formula  space group  case  theory  result  measured
LaScB2Se6  R-3  on the lattice of LaScB2S6  PBEsol  directional harmonic mean hole mass ⟨1/mh*⟩⁻¹ 0.404 m_0  -
tetragonal BaMnSb2  #139  +1.5% uniaxial strain along [110]  r²SCAN  highest spin magnetic moment among all atomic sites 4.162 Bohr magnetons; E_strained − E_unstrained 1.231 meV/atom; σ (uniaxial, tension positive) 0.950 GPa  BaMnSb2 (I4/mmm): ordered moment = 3.95 μB (for Mn, at 4 K, by neutron diffraction, on a single crystal)